Calculated properties

Calculations on Hf1 O8 Ti2 W1 (space group No. 65) (-1% uniaxial strain along [100]) with PET-OMat-S (machine-learned potential) yield an elastic strain energy of 1.536 meV/atom and a uniaxial stress (tension positive) of -4.223 GPa.
With SevenNet-0 (machine-learned potential), we obtain for ordered Sn0.5Si0.5O2 (space group No. 65) an atomic volume of 10 A^3/atom.
Calculations on HfSnS4 (space group C2/m) with PBE+D3(BJ) yield an atomic volume of 22 A^3/atom.
With PBE+D3(BJ), we obtain for ordered ScCl1.5Br1.5 (space group No. 146) an incompressibility of 15 GPa.
With PBE, we obtain for Cd1 O6 Zn5 (space group No. 156) (+0.5% biaxial strain in the (0001) plane) an elastic strain energy of 0.287 meV/atom and an avg. in-plane stress (+ = tension) of 0.890 GPa.
Calculations on Ti2WN3 (space group I4/mmm) with PBE yield an atomic volume of 10 A^3/atom.
With MEAM (force field), we obtain for Co2 Fe3 Ni1 (space group No. 123) (-2.4% biaxial strain in the (001) plane) an elastic strain energy of 2.963 meV/atom and an avg. in-plane stress (+ = tension) of -1.408 GPa.
With MACE-MPA-0 (machine-learned potential), we obtain for Ba2 La1 Na3 O6 (space group No. 123) an E_f of -2.0 eV atom⁻¹.
With PBEsol, we obtain for Al1 B1 P2 (space group No. 156) a theoretical density of 2.623 g/cc, a mean distance to the closest neighbouring atom of 2.080 Å, an a of 3.488 Å, a length of lattice vector c of 5.992 Å and a ⟨d⟩ from the B site to its 4 NNs of 2.072 Å.
Calculations on B1 rubidium chloride with MACE-MPA-0 (machine-learned potential) yield an atomic volume of 37 A^3/atom. Experimentally, it has a volume of 35.60 Å³/atom (diffraction).
With PBEsol, we obtain for GeSi2 (space group C2/m) (+3.6% uniaxial strain along [100]) an elastic strain energy of 13.06 meV/atom and a uniaxial stress (tension positive) of 5.506 GPa.
Calculations on ordered Mg0.4Zn0.6O (space group No. 12) with PET-OMAD-S (machine-learned potential) yield an atomic volume of 10 A^3/atom.